Calculated properties

Crystal & Space group & experimental value & Functional & Volume [Å3/atom] \\
\hline
Li$_3$AcBi$_2$ & P$\bar{3}$m1, trigonal & - & r2SCAN & 26.0 \\
Fr$_2$HfCl$_6$ & Fm$\bar{3}$m, cubic & - & r2SCAN & 33.6 \\
CdBeF$_4$ & I4$_1$/a, tetragonal & - & r2SCAN & 10.6 \\
RbGaH$_4$ & P4/nmm, tetragonal & - & PBEsol & 15.9 \\
TlBiCl$_2$F$_2$ & R$\bar{3}$m, rhombohedral & - & r2SCAN & 23.9 \\
Rb$_3$P$_4$F$_3$ & P2/m, monoclinic & - & r²SCAN+rVV10 & 19.5 \\
KHgSnF$_6$ & P$\bar{1}$, triclinic & - & r2SCAN & 16.6 \\
NaBr$_2$Cl & P4/mmm, tetragonal & - & r²SCAN+rVV10 & 31.4 \\
ThRhGe$_3$ & I4mm, tetragonal & - & r2SCAN & 19.4 \\
Li$_2$GeO$_3$ (lithium metagermanate) & Pna2$_1$, orthorhombic & Li2GeO3 (Cmc21): volume 10.66 Å³/atom (diffraction) & r2SCAN & 10.5 \\
V$_3$AsN & Cmcm, orthorhombic & - & r²SCAN+rVV10 & 12.0 \\
Y$_3$Hg$_5$ & P$\bar{6}$2m, hexagonal & - & r²SCAN+rVV10 & 24.5 \\
ZrGeTe$_4$ & Cmc2$_1$, orthorhombic & volume 29.04 Å³/atom (150 K, diffraction) & r2SCAN & 31.4 \\
MoPt & P4/mmm & - & r2SCAN & 15.2 \\
Li2CuP & Cmcm & Li2CuP (P-3m1): volume 13.68 Å³/atom (diffraction) & r²SCAN+rVV10 & 14.4 \\
monoclinic Cu$_2$SiS$_3$ & Cc, monoclinic & - & r²SCAN+rVV10 & 17.2 \\